Task: estimate the DFT (r2SCAN) result for Ga2GeSe (I-42d, #122).
Answer: ΔE_f -0.35 eV per atom

Task: estimate the r2SCAN+U result for Cs3Ni2I7 (I4/mmm).
Answer: theoretical density 4.81 g cm⁻³ and formation energy ΔE_cp relative to the most competing phases 57 meV per atom

Task: estimate the hybrid DFT (HSE06) result for Li2Be(NH2)4 (I-42m).
Answer: ΔE_f -0.51 eV per atom

Q: What does DFT (r2SCAN) give for Ta3ReS6 (P6322)?
A: The ΔE_f is -0.89 eV per atom.

Q: What does DFT (r2SCAN) give for FeMnSr2O6 (C2/m, #12)?
A: The ΔE_f is -2.44 eV per atom.

Q: What does hybrid DFT (HSE06) give for CuMnF6 (I4/mmm)?
A: The calculated direct band gap is 3.35 eV.

Q: What does r2SCAN+rVV10 give for RbSbAs (C2/m, #12)?
A: The ΔE_f is -0.43 eV per atom.

Task: estimate the r2SCAN+D4 result for GeSiH6 (R3m, #160).
Answer: lattice energy 34.2 kJ mol⁻¹

Task: estimate the DFT (r2SCAN) result for MnKF5 (P4/mmm, #123).
Answer: theoretical density 2.89 g cm⁻³, formation energy ΔE_cp relative to the most competing phases 49 meV per atom and cohesive energy 4.05 eV per atom

Task: estimate the DFT (r2SCAN) result for SrV2O6 (Cc).
Answer: volume 13.2 Å³/atom
Experiment gives SrV2O6 (Pnma) a volume of 12.49 Å³/atom (diffraction).

Q: What does r2SCAN+rVV10 give for Bi2CdBaNa2 (Pmc2_1, #26)?
A: The volume is 32.4 Å³/atom.

Q: What does r2SCAN linear response give for FeNiKF6 (P4mm, #99)?
A: The magnon band width W_mag (linear-response method) is 88 meV, the Weiss constant θ from linear-response J_ij is -455 K and the magnon velocity v_m calculated by the linear-response method is 24.5 km s⁻¹.

Q: What does DFT (r2SCAN) give for CuV2O4 (C2/m)?
A: The volume is 10.6 Å³/atom.

Q: What does r2SCAN+rVV10 give for Be2Mn5CN (Pmm2, #25)?
A: The volume is 11.4 Å³/atom.

Task: estimate the DFT (PBE) result for RhMnSi (P-62m, #189).
Answer: ΔE_f -0.54 eV per atom

Task: estimate the r2SCAN+rVV10 result for NaYSiSe4 (P21).
Answer: magnetic moment 0.00 μ_B/atom